DFT-r2SCAN run on LaCu₂GaSn (space group No. 129) finished: spectral extent of optical hyperbolicity = 0.00 eV, average interband contribution to Im(ε) in the 800–2500 nm range = 26
DFT-r2SCAN run on VNiRuGe (space group I-4m2) finished: d(log moment)/d(log volume) = 1.26, modulus of hydrostatic compression = 231 GPa
DFT-r2SCAN run on Y4Zn3Sn (space group R-3m), 119Sn Mössbauer spectrum finished: isomer shift at Sn nuclei (CaSnO₃ or SnO₂ standard) = 1.87 mm/s, tin quadrupole splitting Δ = -0.11 mm/s, principal EFG component Vzz at the Sn site = 1.36 ×10²¹ V/m², ηQ(Sn) = 0.00
r2SCAN+U+rVV10 run on KNiRuBr6 (space group P312) finished: distance between the nearest ruthenium and bromine atoms = 2.51 Å, distance between the nearest nickel and bromine atoms = 2.55 Å, distance between the nearest potassium and bromine atoms = 3.22 Å
DFT-r2SCAN run on Ba₃In₂WO₉ (space group No. 71) finished: B0 = 142 GPa
DFT-r2SCAN run on La₃Ru₂Ga₄ (space group No. 12) finished: occupation n_5d per La atom = 2.1, occupied La 5d band center relative to the Fermi level = -2.24 eV, occupation n_4f per La atom = 0.2, occupied La 4f band center relative to the Fermi level = -1.38 eV, occupation n_4d per Ru atom = 7.4, occupied Ru 4d band center relative to the Fermi level = -1.94 eV
r2SCAN+U run on Li₂CuRhF₈ (space group No. 65) finished: calculated band gap Eg = 0.45 eV
DFT-r2SCAN run on fluorite-type PtAl₂ (space group No. 225) finished: 450 nm reflectance = 59 %, 550 nm reflectance = 84 %, 633 nm reflectance = 88 %, 650 nm reflectance = 88 %
DFT-r2SCAN run on Ni₂CrSe₄ (space group No. 2) finished: average QTAIM atomic volume of Ni = 11.3 Å3, average QTAIM atomic volume of Cr = 10.5 Å3, average QTAIM atomic volume of Se = 23.7 Å3
DFT-r2SCAN run on SrGeN (space group No. 129) finished: Sr 4d PDOS at EF (states/eV/Sr atom) = 0.075, Ge 4s PDOS at EF (states/eV/Ge atom) = 0.036, Ge 4p PDOS at EF (states/eV/Ge atom) = 0.31, N 2p PDOS at EF (states/eV/N atom) = 0.17
DFT-r2SCAN run on V₃Cr₃Ga₂ (space group No. 155) finished: average QTAIM atomic volume of V = 12.2 Å3, average QTAIM atomic volume of Cr = 13.4 Å3, average QTAIM atomic volume of Ga = 17.2 Å3
DFT-r2SCAN run on Ba₃Ca₄Sn₄ (space group No. 71) finished: average QTAIM atomic volume of Ba = 32.8 Å3, average QTAIM atomic volume of Ca = 17.4 Å3, average QTAIM atomic volume of Sn = 58.9 Å3
DFT-r2SCAN run on ZrIrPdCu (space group No. 47) finished: real part of the relative permittivity at 633 nm = 22, optical dielectric constant (imaginary part, 633 nm) = 44
DFT-HSE06 run on Fr2LiEuCl6 (space group Fm-3m) finished: calculated band gap Eg = 2.30 eV
DFT-r2SCAN run on MnNiAl2 (space group P4/mmm) finished: magnetic moment = 0.74 μB/atom [measured: Ni0.5Mn0.5Al (alloy, Pm-3m): saturation moment per atom 0.385 μB (4 K, vibrating sample magnetometry)]
DFT-r2SCAN run on Sc₄Ir₃Ag (space group No. 166) finished: Drude plasma frequency = 4.55 eV, rms electron group velocity at EF = 5.07 ×10⁵ m/s, figure of merit ρ0λ = 12.6 ×10⁻¹⁶ Ω m², minimum plasma energy ħω_p = 4.53 eV, largest principal value of ωp = 4.59 eV, ρλ product along the best axis = 12.5 ×10⁻¹⁶ Ω m²